Mg4GaBi (R-3m), (11-20) surface, 4.7 Å film
functional: DFT (PBE)
electron affinity: 3.04 eV

GeSiO4 (P21/c), (010) surface, 8.7 Å film
functional: HSE06@PBE
electron affinity: 5.19 eV

Ba2CaB2O6 (C2/m), (100) surface, 8.4 Å film
functional: HSE06@PBE
electron affinity: 0.86 eV

α-gallium oxide, (0001) slab, 9.1 Å thick film
functional: DFT (LDA)
electron affinity: 4.64 eV
experimental value: Ga2O3 (C2/m): electron affinity = 4 eV

Bi4Sb2Te9 (C2/m), sheet, 1 layer
functional: PBE+D3(BJ)
electron affinity: 4.28 eV

Hg2STe (R3m), (11-20) slab, 8.8 Å thick film
functional: DFT (LDA)
electron affinity: 4.73 eV

InGaAlP3 (P3m1), (11-20) slab, 4.0 Å thick film
functional: DFT (LDA)
electron affinity: 3.83 eV

Mo2S3Se (P21/m), isolated sheet, 1-layer-thick film
functional: rev-vdW-DF2
remark: doubtful
electron affinity: 4.50 eV

Al4In2Te3Se3, isolated sheet
functional: DFT (PBE)
remark: doubtful
electron affinity: 3.74 eV

In2AlAs3 (P3m1), (11-20) surface, 4.2 Å film
functional: DFT (PBE)
electron affinity: 3.59 eV

InGa5N6 (P31m), (10-10) surface, 9.7 Å film
functional: HSE06@PBE
electron affinity: 4.14 eV

KNaH2 (P4/mmm), (1 1 0) slab, 7.7 Å thick film
functional: rSCAN
electron affinity: 0.80 eV

tungsten disulfide (P63/mmc), isolated sheet, 1-layer-thick film
functional: DFT (r2SCAN)
electron affinity: 3.85 eV
experimental value: WS2 (R3m): electron affinity = 3.62 eV (film, 1 layer, inverse photoemission with UPS)

SnGeSb2Te5 (Cm), (0 1 0) slab, 6.2 Å thick film
functional: DFT (PBEsol)
electron affinity: 3.77 eV

rock-salt lead selenide, (1 1 0) slab, 15.4 Å thick film
functional: SCAN
electron affinity: 4.27 eV
experimental value: PbSe (Fm-3m): electron affinity = 4.2 eV

SiCO4 (Cc), (0 1 0) slab, 11.7 Å thick film
functional: PBE0@PBE
electron affinity: 4.12 eV

Si3C5 (Cm), sheet, 2 layers
functional: rev-vdW-DF2
remark: doubtful
electron affinity: 4.40 eV

wurtzite gallium antimonide (P63mc), (10-10) slab, 7.6 Å thick film
functional: revPBE
electron affinity: 3.67 eV
experimental value: GaSb (zinc blende, F-43m): electron affinity = 4.06 eV

rutile SnO2 (P42/mnm), (001) surface, 4.9 Å film
functional: DFT (PBE)
electron affinity: 5.74 eV
experimental value: SnO2 (P42/mnm): electron affinity = 4.45 eV

WMoS4 (Pmmn), sheet, 3 layers
functional: PBE+D3(BJ)
electron affinity: 4.22 eV

Na2CuInP2 (P-4m2), (0 0 1) slab, 14.2 Å thick film
functional: DFT (PBE)
electron affinity: 2.14 eV

barium cerate (Pnma), (0 0 1) slab, 12.4 Å thick film
functional: r2SCAN+D4
electron affinity: 3.03 eV

InGaSe2 (R3m), sheet, 3 layers
functional: PBE0@PBE
remark: doubtful
electron affinity: 4.40 eV

HfTiO4 (P2/c), (001) surface, 10.2 Å film
functional: hybrid DFT (HSE06)
electron affinity: 3.40 eV

β-lutetium pyrosilicate, (1 1 0) slab, 10.7 Å thick film
functional: BLYP
electron affinity: 2.13 eV

SiGe2N4 (P21/m), (010) surface, 4.5 Å film
functional: PBE0@PBE
electron affinity: 4.81 eV

SnGeS4 (I41/a), isolated sheet, 3 layers thick
functional: PBE+D3(BJ)
electron affinity: 4.74 eV

Li4NH (I41/a), (110) surface, 8.5 Å film
functional: PBE+D2
electron affinity: 1.56 eV

PbMgSSe (R3m), (11-20) slab, 8.0 Å thick film
functional: DFT (PBEsol)
electron affinity: 3.35 eV

SrBiO2Cl (Cmcm), (1 0 0) slab, 11.4 Å thick film
functional: PBE+D3(BJ)
electron affinity: 4.31 eV

GaAl3O6 (R-3), (11-20) slab, 9.7 Å thick film
functional: DFT (PBE)
electron affinity: 4.19 eV

diamond cubic Si (Fd-3m), (111) surface, 6.3 Å film, hydrogen-capped
functional: DFT (PBE)
electron affinity: 3.51 eV